Calculated properties

According to r²SCAN, CdZnTe2 (space group P3m1) has a density of 5.639 g/cm³, a mean distance to the nearest neighbour of 2.719 Å, a lattice constant a of 4.460 Å, a lattice constant c of 22.20 Å and a mean distance from the Te site to its 4 nearest neighbours of 2.748 Å.
At the r²SCAN level, W4SiC2P (space group P-6m2) shows a density of 13.29 g/cm³, a mean distance to the nearest neighbour of 2.250 Å, a lattice constant a of 3.170 Å, a lattice constant c of 11.75 Å and a mean distance from the W site to its 3 nearest neighbours of 2.142 Å.
According to GGA-PBEsol, LaRu2As2 (space group I4/mmm) has a density of 8.902 g/cm³, a mean distance to the nearest neighbour of 2.590 Å, a lattice constant a of 4.170 Å, a lattice constant c of 10.53 Å and a mean distance from the La site to its 16 nearest neighbours of 3.312 Å. In experiments on LaRu2As2 (I4/mmm), a = 4.183, c = 10.59 Å (polycrystal).
According to r²SCAN, Ca3Hg2P4 (space group C2/m) has a density of 5.354 g/cm³, a mean distance to the nearest neighbour of 2.629 Å, a lattice constant a of 15.45 Å, a lattice constant b of 4.260 Å, a lattice constant c of 6.605 Å and a β of the conventional cell of 113.0 °.
According to r2SCAN+D3(BJ), ZrPt2S3Se3 (space group Cm) has a density of 7.007 g/cm³, a mean distance to the nearest neighbour of 2.460 Å, a lattice constant a of 18.16 Å, a lattice constant b of 3.648 Å, a lattice constant c of 5.829 Å and a β of the conventional cell of 92.18 °.
At the r²SCAN level, AgAuCdSiS4 (space group I-4) shows a density of 5.397 g/cm³, a mean distance to the nearest neighbour of 2.291 Å, a lattice constant a of 5.568 Å, a lattice constant c of 11.38 Å and a mean distance from the Au site to its 4 nearest neighbours of 2.511 Å.
At the rVV10 level, Hf2SnSTe4Se (space group P1) shows a density of 6.595 g/cm³, a mean distance to the nearest neighbour of 2.754 Å, a lattice constant a of 6.269 Å, a lattice constant b of 6.958 Å, a lattice constant c of 7.215 Å and a mean distance from Se to its 3 nearest neighbours of 2.774 Å.
At the r2SCAN+rVV10 level, Sn2SeS3 (space group R-3m) shows a density of 4.717 g/cm³, a mean distance to the nearest neighbour of 2.596 Å, a lattice constant a of 7.402 Å, a lattice constant c of 18.37 Å, a mean distance from Se to its 3 nearest neighbours of 2.680 Å and a mean distance from S to its 3 nearest neighbours of 2.581 Å.
According to r²SCAN, Ta2TiNi6Al3 (space group Immm) has a density of 9.043 g/cm³, a mean distance to the nearest neighbour of 2.553 Å, a lattice constant a of 4.183 Å, a lattice constant b of 5.892 Å, a lattice constant c of 12.56 Å and a mean distance from Ti to its 8 nearest neighbours of 2.559 Å.
At the r²SCAN level, CaPtF (space group R-3m) shows a density of 7.487 g/cm³, a mean distance to the nearest neighbour of 2.326 Å, a lattice constant a of 4.232 Å, a lattice constant c of 21.80 Å and a mean distance from the Ca site to its 4 nearest neighbours of 2.505 Å.
At the r²SCAN level, Al (space group P6/mmm) shows a density of 2.717 g/cm³, a mean distance to the nearest neighbour of 2.671 Å, a lattice constant a of 4.562 Å, a lattice constant c of 2.745 Å and a mean distance from the Al site to its first shell of neighbours of 2.876 Å. As measured, Al (Fm-3m) has a density of 2.699 g/cm³ (298 K, hard drawn).
According to r2SCAN+rVV10, GeBi2Se4 (space group R3m) has a density of 6.891 g/cm³, a mean distance to the nearest neighbour of 2.813 Å, a lattice constant a of 4.057 Å, a lattice constant c of 40.91 Å and a mean distance from the Bi site to its 6 nearest neighbours of 2.951 Å.
According to r²SCAN, Li2InAlS4 (space group I-4) has a density of 2.771 g/cm³, a mean distance to the nearest neighbour of 2.332 Å, a lattice constant a of 5.637 Å, a lattice constant c of 10.71 Å and a mean distance from S to its 4 nearest neighbours of 2.404 Å.
According to r²SCAN, CuMo5 (space group Cmmm) has a density of 9.900 g/cm³, a mean distance to the nearest neighbour of 2.669 Å, a lattice constant a of 4.475 Å, a lattice constant b of 9.126 Å, a lattice constant c of 4.463 Å and a mean distance from the Cu site to its 8 nearest neighbours of 2.725 Å.
According to r²SCAN, MgAu2Al (space group Fm-3m) has a density of 11.13 g/cm³, a mean distance to the nearest neighbour of 2.783 Å, a lattice constant a of 6.428 Å and a mean distance from the Mg site to its 8 nearest neighbours of 2.783 Å.
At the r²SCAN level, TiHfMoSi6 (space group P2) shows a density of 6.295 g/cm³, a mean distance to the nearest neighbour of 2.550 Å, a lattice constant a of 4.747 Å, a lattice constant b of 6.570 Å, a lattice constant c of 4.764 Å and a β of the conventional cell of 119.4 °.